Calculated properties

We ran GGA-PBEsol on cubic Ca3AsBr3 in #221 and found that its bulk elastic modulus is 38 GPa.
We ran HSE on a neutral In-site vacancy (VIn) (site 1 of 3) in monoclinic In3GaP4 in #8 (calculated in a cell of 32 atoms) (remark: doubtful: the run may have ended in a false, metastable or unconverged electronic or spin state) and found that its calculated maximum bandgap in the neighbourhood of the Fermi energy is 1.038 eV, its total spin magnetic moment of the cell is 0.029 μB and its largest atomic spin magnetic moment is 0.017 μB. Experiment gives In0.75Ga0.25P (P63mc) a band gap of 1.6 eV (nanostructure, 10 K, photoluminescence assigned to band-to-band emission).